Benchmark for Cs3Zr2I9 (P63/mmc)

Volume
- measured: 42.10 Å³/atom (diffraction)
- calculated, r2SCAN+rVV10: 42.52 Å³/atom